Calculated properties

r2SCAN+SOC run on NbMoCu2Al4 (space group P-4m2) finished: near-Fermi-level density of states (DOS, window half-width ≈ 0.4 eV) = 0.594 states/eV per atom
PBEsol run on alpha-C2SiTi3, +1% biaxial strain in the (10-10) plane finished: near-Fermi-level density of states (DOS, window half-width ≈ 0.4 eV) = 0.309 states/eV per atom, strain energy = 3.142 meV/atom, average in-plane stress (σxx + σyy)/2 (tensile > 0) = 4.195 GPa
vdW-DF2 run on Ag2GaInPt4 (space group No. 123), +2% biaxial strain in the (001) plane finished: near-Fermi-level density of states (DOS, window half-width ≈ 0.4 eV) = 0.291 states/eV per atom
optB88-vdW run on LaMnNP (space group No. 129), spins ferromagnetic finished: near-Fermi-level density of states (DOS, window half-width ≈ 0.4 eV) = 0.459 states/eV per atom, spin polarization near the Fermi level = -12.17 %, maximum atom-resolved spin moment = 1.405 Bohr magnetons
PBEsol+SOC run on Cr2FeO8Sr (space group No. 164), -1% uniaxial strain along [11-20] finished: near-Fermi-level density of states (DOS, window half-width ≈ 0.4 eV) = 0.264 states/eV per atom, maximum atom-resolved spin moment = 3.527 Bohr magnetons, maximum on-site orbital magnetic moment (absolute value) = 0.067 Bohr magnetons
r²SCAN run on MnFeCo4Ga2 (space group R3m), R3m order with 75% unlike pairs finished: near-Fermi-level density of states (DOS, window half-width ≈ 0.4 eV) = 0.628 states/eV per atom, spin polarization near the Fermi level = -18.94 %, maximum atom-resolved spin moment = 3.224 Bohr magnetons, total energy minus that of the R-3m configuration in which 100% of pairs are unlike = 20.40 meV/atom
PBEsol run on Au4BiSbSn2 (space group No. 3) finished: near-Fermi-level density of states (DOS, window half-width ≈ 0.4 eV) = 0.464 states/eV per atom, E − E(I4/mmm ordering) = 0.751 meV/atom
rVV10 run on Hf4TaNbSe6Te6 (space group P1) finished: near-Fermi-level density of states (DOS, window half-width ≈ 0.4 eV) = 0.445 states/eV per atom
r²SCAN run on Mn3Pd5 (space group P4/mmm), spins ferromagnetic finished: near-Fermi-level density of states (DOS, window half-width ≈ 0.4 eV) = 0.366 states/eV per atom, spin polarization near the Fermi level = -21.68 %, maximum atom-resolved spin moment = 4.136 Bohr magnetons; vs experiment: Mn3Pd5 (orthorhombic, Cmmm): ordered moment 4.2 μB (powder, for Mn, one of two inequivalent Mn sites, neutron diffraction)
N12 run on CoGeTi (space group No. 62) finished: near-Fermi-level density of states (DOS, window half-width ≈ 0.4 eV) = 0.831 states/eV per atom
r²SCAN run on CoMgRhZr (space group No. 111), on the lattice of MgZrRuRh finished: near-Fermi-level density of states (DOS, window half-width ≈ 0.4 eV) = 0.418 states/eV per atom, G_Hill = 59.79 GPa, Hill Young's modulus EH = 153.9 GPa, second-order elastic constant C11 = 192.2 GPa, second-order elastic constant C12 = 105.7 GPa, second-order elastic constant C13 = 72.54 GPa
LDA run on C26H12Br4GaS14 (space group No. 11) finished: near-Fermi-level density of states (DOS, window half-width ≈ 0.4 eV) = 0.057 states/eV per atom
LDA run on Pt2Cu4Al9 (space group P-3m1), on the lattice of Ni2Cu4Al9 finished: near-Fermi-level density of states (DOS, window half-width ≈ 0.4 eV) = 0.234 states/eV per atom
HISS run on AlMnNb (space group No. 194), spins alternating (11-20) planes finished: near-Fermi-level density of states (DOS, window half-width ≈ 0.4 eV) = 0.450 states/eV per atom, maximum atom-resolved spin moment = 4.139 Bohr magnetons, total energy relative to the ferromagnetically initialized calculation = 247.0 meV per Mn atom
vdW-DF2 run on GeSi3Sn2 (space group No. 156) finished: near-Fermi-level density of states (DOS, window half-width ≈ 0.4 eV) = 0.163 states/eV per atom
BLYP run on FeSnPb (space group Ima2), spins alternating (100) planes finished: near-Fermi-level density of states (DOS, window half-width ≈ 0.4 eV) = 1.158 states/eV per atom, maximum atom-resolved spin moment = 2.013 Bohr magnetons
BEEF-vdW run on W3VSe3Te5 (space group P3m1) finished: near-Fermi-level density of states (DOS, window half-width ≈ 0.4 eV) = 0.163 states/eV per atom, spin polarization near the Fermi level = -24.18 %, maximum atom-resolved spin moment = 0.904 Bohr magnetons
optB86b-vdW run on Co3Mn (space group No. 166) finished: near-Fermi-level density of states (DOS, window half-width ≈ 0.4 eV) = 1.859 states/eV per atom, spin polarization near the Fermi level = -12.57 %, maximum atom-resolved spin moment = 2.587 Bohr magnetons; vs experiment: Co0.75Mn0.25 (alloy, Fm-3m): ordered moment 0.6 μB (for Co, average moment)
r²SCAN run on Mn2CuAu3 (space group Cmmm) finished: near-Fermi-level density of states (DOS, window half-width ≈ 0.4 eV) = 0.409 states/eV per atom, maximum atom-resolved spin moment = 4.129 Bohr magnetons
PBEsol run on BaCoO6PbU (space group No. 129) (remark: doubtful) finished: near-Fermi-level density of states (DOS, window half-width ≈ 0.4 eV) = 0.617 states/eV per atom, spin polarization near the Fermi level = -28.90 %, E − E(F-43m ordering) = 37.36 meV/atom
r2SCAN+D3(BJ) run on NbSe2 (space group No. 186), +0.5% uniaxial strain along [11-20] finished: near-Fermi-level density of states (DOS, window half-width ≈ 0.4 eV) = 0.722 states/eV per atom, strain energy = 0.155 meV/atom, tension-positive uniaxial stress = 0.649 GPa
mBEEF run on S6Te2W3Zr (space group No. 44), +2% uniaxial strain along [001] finished: near-Fermi-level density of states (DOS, window half-width ≈ 0.4 eV) = 0.371 states/eV per atom
PBEsol run on CuMn2Ni2Pd (space group No. 139), I4/mmm order with 67% unlike pairs finished: near-Fermi-level density of states (DOS, window half-width ≈ 0.4 eV) = 0.636 states/eV per atom, spin polarization near the Fermi level = -0.38 %, maximum atom-resolved spin moment = 3.473 Bohr magnetons
PBEsol run on Ge4IrNi4PdSi2 (space group No. 107), +2.4% biaxial strain in the (100) plane finished: near-Fermi-level density of states (DOS, window half-width ≈ 0.4 eV) = 0.494 states/eV per atom, strain energy = 12.38 meV/atom, average in-plane stress (σxx + σyy)/2 (tensile > 0) = 5.892 GPa
rMS-RPBEl run on IrMn3RhSe8 (space group No. 8), at 4 GPa (remark: not the ground state) finished: near-Fermi-level density of states (DOS, window half-width ≈ 0.4 eV) = 0.477 states/eV per atom, spin polarization near the Fermi level = 12.41 %, maximum atom-resolved spin moment = 3.689 Bohr magnetons
r²SCAN run on CrN4Ta4W3 (space group No. 107), +3% biaxial strain in the (001) plane, other dimensions held finished: near-Fermi-level density of states (DOS, window half-width ≈ 0.4 eV) = 0.320 states/eV per atom, average in-plane stress (σxx + σyy)/2 (tensile > 0) = 21.16 GPa
PBEsol run on La2CuO4 (space group Cmce), +2% biaxial strain in the (001) plane finished: near-Fermi-level density of states (DOS, window half-width ≈ 0.4 eV) = 0.149 states/eV per atom, strain energy = 6.496 meV/atom, average in-plane stress (σxx + σyy)/2 (tensile > 0) = 3.976 GPa
BEEF-vdW run on Au2SnBi (space group P-3m1) finished: near-Fermi-level density of states (DOS, window half-width ≈ 0.4 eV) = 0.442 states/eV per atom, E − E(P3m1 ordering) = 0.660 meV/atom
OFR2 run on CaNi3O4 (space group Pm-3n) finished: near-Fermi-level density of states (DOS, window half-width ≈ 0.4 eV) = 0.329 states/eV per atom
r2SCAN+rVV10 run on Pd4Si4Ti3 (space group No. 71) finished: near-Fermi-level density of states (DOS, window half-width ≈ 0.4 eV) = 0.515 states/eV per atom
PBEsol run on Co6Mn5Si (space group No. 71), +4.5% biaxial strain in the (001) plane, other dimensions held (remark: doubtful) finished: near-Fermi-level density of states (DOS, window half-width ≈ 0.4 eV) = 0.830 states/eV per atom, spin polarization near the Fermi level = 57.70 %, strain energy = 67.11 meV/atom
PBEsol run on AlGaInSb3 (space group No. 8) finished: near-Fermi-level density of states (DOS, window half-width ≈ 0.4 eV) = 0.485 states/eV per atom